Simulation summary

Compound  Symmetry  System  experimental value  Theory  Remark  Volume [Å³ per atom]
Ba2HfO4  I4/mmm  -  -  GGA-PBEsol  doubtful: two programs disagree under PBEsol  16.3
CdSbO2F  P21/m  +1% biaxial strain in the (100) plane  -  LDA  -  15.0
LuSc3In2N6  P3m1  -  -  SOGGA  -  11.9
Mo6B2Ge  P312  -  -  HISS  -  14.6
TaW  Cmm2  -  -  r²SCAN  -  16.8
Zr2WNi  P4/mmm  -  -  MS0  -  17.4
cubic MnZrF6  -  -  -  HSE06  -  17.6
MoPt2  Immm  uniaxially strained by -1% along [010]  unstrained MoPt2 (Immm): volume = 15.06 Å³/atom (diffraction)  HSE06  -  14.9
As2Te5  C2/m  -  -  r2SCAN+D3(BJ)  -  31.7
ZnSiN2  R3m  at 3 GPa  -  CAM-B3LYP  -  10.3
CsKSeS  P3m1  -  -  HSE06  -  38.6
LaYCu2S4  P-3m1  (11-20) biaxial strain, ε = +1.5%  -  r²SCAN  -  27.9
B7N4P3  I-4m2  at 1.5 GPa  -  PET-OMAD-S (machine-learned potential)  -  8.0
GeF4  I-43m  at 2 GPa  GeF4 (I-43m) at ambient pressure: volume = 16.50 Å³/atom (diffraction)  r2SCAN+rVV10  -  13.0
In3Al2SbSe6  C2/m  -  -  HSE06  -  25.1
Nb2Au3  Immm  -  -  r2SCAN+SOC  -  17.3
ScTeH  P-6m2  -  -  r²SCAN  -  16.8
CaHfO3  R-3  -  -  PET-OMat-S (machine-learned potential)  -  13.8
La2Ag3Cu  Cm  -  -  HSE06  -  23.8
EuOH  R-3m  -1.5% biaxial strain in the (0001) plane  -  r2SCANh  -  13.2
MgCdSe2  I-42d  -  -  PET-OMAD-S (machine-learned potential)  -  27.1
In2AlGaSSe3  Cm  -  -  HSE06+D3  -  26.6
BiSbSTeSe  Cm  (100) biaxial strain, ε = -1%  -  rVV10  -  30.1
Ta2PtGa3  R-3m  -  -  r²SCAN  -  15.4
BeZnCdS2Se  P21  -  -  r²SCAN  -  20.2
K2CuBr  Cmcm  -  -  SG4  -  35.1
NaBe4P3  R-3m  -  -  GGA-PBEsol  -  14.2
YTiCu2  P4/mmm  -  -  vdW-DF-cx  -  16.9
InAl2PAs2  Imm2  at 1 GPa  -  r²SCAN  -  23.4
ScZnGa5  P4/mmm  -  -  BEEF-vdW  -  18.8
NiAuSn  I4/mmm  -  -  HSE06  -  17.2
CrNi4  I4/m  -  -  TM  -  10.4